{"compound": "Al1 La1 O6 P2", "space_group": "No. 166", "system": "at 5 GPa", "method": "hybrid DFT (HSE06)", "mean atomic volume [Å3/atom]": 11.1}
{"compound": "Co2 Ga1 Mn1", "space_group": "No. 123", "system": "P4/mmm order with 33% unlike pairs", "method": "DFT (r2SCAN)", "mean atomic volume [Å3/atom]": 11.7}
{"compound": "Br6 K2 Ta1", "space_group": "No. 225", "system": "-1.2% uniaxial strain along [110]", "method": "hybrid DFT (HSE06)", "remark": "doubtful: the cells may be in different spin or electronic states, so their differences needn't come from the stated change", "mean atomic volume [Å3/atom]": 33.1}
{"compound": "Pb3 S1 Se3 Zn1", "space_group": "No. 38", "system": "at 0.5 GPa", "method": "PET-OMat-S (machine-learned potential)", "mean atomic volume [Å3/atom]": 28.5}
{"compound": "Ge2 Pb2 Si1", "space_group": "No. 8", "system": "-1% uniaxial strain along [100]", "method": "PET-MAD-S 1.6 (machine-learned potential)", "mean atomic volume [Å3/atom]": 28.8}
{"compound": "Zr3IrNi3Si5", "space_group": "R3m", "method": "MACE-MPA-0 (machine-learned potential)", "mean atomic volume [Å3/atom]": 16.4}
{"compound": "Al8 Fe4 Hf1", "space_group": "No. 139", "method": "DFT (r2SCAN)", "remark": "doubtful", "mean atomic volume [Å3/atom]": 14.0}
{"compound": "Al5 Co3 Ge1 Mn3", "space_group": "No. 35", "method": "MACE-MPA-0 (machine-learned potential)", "mean atomic volume [Å3/atom]": 12.3}
{"compound": "Ba1 O5 Sn1 Zr1", "space_group": "No. 15", "method": "rigid-ion Morse (force field)", "mean atomic volume [Å3/atom]": 16.4}
{"compound": "Li2 O1", "space_group": "No. 136", "method": "DFT (r2SCAN)", "mean atomic volume [Å3/atom]": 9.4, "observed": "Li2 O1 (Fm-3m): volume = 8.23 Å³/atom (diffraction)"}
{"compound": "Co1 V7", "space_group": "No. 200", "method": "MACE-MPA-0 (machine-learned potential)", "mean atomic volume [Å3/atom]": 12.8}
{"compound": "Ru7Si2O12", "space_group": "C2/c", "method": "MACE-MPA-0 (machine-learned potential)", "remark": "doubtful: it relaxed to a cell whose proportions differ from the given one's by over 8%", "mean atomic volume [Å3/atom]": 10.8}
{"compound": "Fe15 Mn1", "space_group": "No. 221", "method": "DFT (r2SCAN)", "remark": "doubtful", "mean atomic volume [Å3/atom]": 12.0}
{"compound": "Ba3 Cr5 O15 Sr3", "space_group": "No. 1", "method": "PBE+U", "mean atomic volume [Å3/atom]": 14.7}
{"compound": "rhombohedral double perovskite Ba2BiSbO6", "method": "DFT (PBEsol)", "mean atomic volume [Å3/atom]": 15.6, "observed": "volume = 15.66 Å³/atom (diffraction)"}
{"compound": "Ac2 Cl1 N1 O1", "space_group": "No. 156", "method": "SevenNet-l3i5 (machine-learned potential)", "mean atomic volume [Å3/atom]": 23.7}
{"compound": "ordered CaMgSi0.5Ge0.5", "space_group": "No. 11", "method": "DFT (PBEsol)", "mean atomic volume [Å3/atom]": 22.5}
{"compound": "Cu1 Ni4 Sb1 Sn2", "space_group": "No. 139", "method": "hybrid DFT (HSE06)", "mean atomic volume [Å3/atom]": 16.4}
{"compound": "Ga5N3P2", "space_group": "R3m", "method": "PET-OMAD-S (machine-learned potential)", "mean atomic volume [Å3/atom]": 14.5}
{"compound": "Pb5 Se5 Te1 Zn1", "space_group": "No. 143", "method": "PET-OMat-S (machine-learned potential)", "mean atomic volume [Å3/atom]": 36.5}
{"compound": "Cl3 Mo1", "space_group": "No. 221", "system": "at 0.5 GPa", "method": "DFT (r2SCAN)", "mean atomic volume [Å3/atom]": 27.0, "observed": "Cl3 Mo1 (C2/c) at ambient pressure: volume = 22.32 Å³/atom (diffraction)"}
{"compound": "Hf1 Rh5", "space_group": "No. 65", "system": "-1.5% biaxial strain in the (100) plane", "method": "DFT (PBEsol)", "mean atomic volume [Å3/atom]": 14.3}
{"compound": "Cu2 Gd1 O4", "space_group": "No. 88", "method": "hybrid DFT (HSE06)", "mean atomic volume [Å3/atom]": 11.2}
{"compound": "Cu1 P1 S3", "space_group": "No. 136", "system": "at 4 GPa", "method": "SevenNet-l3i5 (machine-learned potential)", "mean atomic volume [Å3/atom]": 18.9}
{"compound": "AgCuS", "space_group": "Ima2", "method": "rev-vdW-DF2", "mean atomic volume [Å3/atom]": 19.2, "observed": "AgCuS (Pmc21): volume = 17.63 Å³/atom (120 K, diffraction)"}
{"compound": "Al1 Mg6 Sn1", "space_group": "No. 123", "system": "+1.5% biaxial strain in the (100) plane", "method": "DFT (r2SCAN)", "mean atomic volume [Å3/atom]": 21.7}
{"compound": "La1 Na1 O6 Pb2", "space_group": "No. 123", "method": "optB88-vdW", "mean atomic volume [Å3/atom]": 15.4}
{"compound": "Mo1 Ni8 V1", "space_group": "No. 83", "method": "HSEsol", "mean atomic volume [Å3/atom]": 10.7}
{"compound": "C3H9ISn", "space_group": "No. 11", "system": "at 3 GPa", "method": "r2SCAN+D3(BJ)", "mean atomic volume [Å3/atom]": 10.7}
{"compound": "VCrAs2", "space_group": "Pmc21", "method": "MACE-MPA-0 (machine-learned potential)", "mean atomic volume [Å3/atom]": 15.1}
{"compound": "S1 Zn1", "space_group": "No. 156", "method": "PET-MAD-S 1.6 (machine-learned potential)", "mean atomic volume [Å3/atom]": 19.6, "observed": "volume = 19.78 Å³/atom (diffraction)"}
{"compound": "Se10 Sn3 Zr2", "space_group": "No. 12", "system": "-1.6% uniaxial strain along [010]", "method": "r2SCAN+D3(BJ)", "mean atomic volume [Å3/atom]": 26.0}